Computed values

formula; symmetry; case; functional; computed bandgap [eV]; measured
Mg2Zn3S3Te2; R3m; -; OFR2; 0.50; -
MgScZr2; P4mm; -; DFT (LDA); 0.00; -
Ti3MoIr2; Cmmm; +1% biaxial (001) strain at constant perpendicular cell length; DFT-HSE06; 0.00; -
Co3PtN; Pm-3m; biaxially strained by -1% in the (001) plane; DFT-PBEsol; 0.00; -
BaB2C2; I4/mcm; -; DFT-HSE06; 0.42; -
TiRu3C; Pm-3m; on the lattice of ZrRu3C; optB86b-vdW; 0.00; -
Mn2CoAl; F-43m; +3% shear strain between [110] and [001]; DFT-HSE06; 0.00; -
MgHgSe2; P-4m2; biaxially strained by +3.6% in the (001) plane; RS-DDH; 1.32; -
two-layer pseudowollastonite (CaSiO3); -; +2% biaxial (001) strain at constant perpendicular cell length; DFT (LDA); 4.66; -
AlB2-type TiB2; -; biaxially strained by -1.2% in the (10-10) plane; PBEsol+DMFT; 0.00; unstrained TiB2 (P6/mmm): band gap 0 eV (a metal, no gap)
Cu2InBS4; I-4; -; PBEsol+D3; 1.14; -
Cs2ZnF4; I4/mmm; -; SCAN+rVV10; 5.35; -
FeZr2; I4/mcm; -; optB86b-vdW+SOC; 0.00; band gap 0 eV (C16, a metal, no gap)
MoGeSi; P-62m; -; optB88-vdW; 0.00; -
HgCd3O4; Pmmm; in the MnCd3O4 lattice; DFT-r2SCAN; 0.00; -
AlB2P2As; Imm2; biaxially strained by +0.5% in the (100) plane; LC-ωPBE; 5.61; -
HfZrSe3Te; P3m1; -1.5% uniaxial strain along [1-100]; HSE06+D3(BJ); 0.00; -
ScAlN2; Pmmm; -; DFT-HSE06; 1.72; -
Si4SnGe3; P1; -; HSEsol; 0.91; -
Ta2CoAl3; R-3m; +1% uniaxial strain parallel to [11-20]; DFT-HSE06; 0.00; -
MgSnN2; I-42d; -; DFT (LDA); 1.07; MgSnN2 (alloy, Fm-3m): band gap 2.3 eV
Pt3Cd2; C2/m; -; vdW-DF3-opt2; 0.00; -
GaAl3AsSb3; Amm2; at 1 GPa; r²SCAN+D3(BJ); 0.23; -
TlCu2InCl6; R-3; -; DFT-HSE06; 2.91; -
BaBe2P2; I4/mmm; -; r²SCANh; 0.95; -
PtTe; R-3m; +2.4% uniaxial strain along [1-100]; DFT (LDA); 0.00; unstrained PtTe (R-3m): band gap 0 eV (a metal, no gap)
InGaAl2O6; R-3; -1% uniaxial strain along [0001]; DFT (LDA); 3.15; -
InGaSb2O8; P-1; -; DFT-HSE06; 2.94; -
TiPtAl2; P4/mmm; on the lattice of TiCuAl2; mBEEF; 0.00; -
Mg2Hg4Se5S; Cm; -; DFT-HSE06; 1.16; -
ZrReSn2S8; C2/m; -; HSEsol+SOC; 0.00; -
Mg3Zn3S2Se4; Cm; -; HSE12s; 3.19; -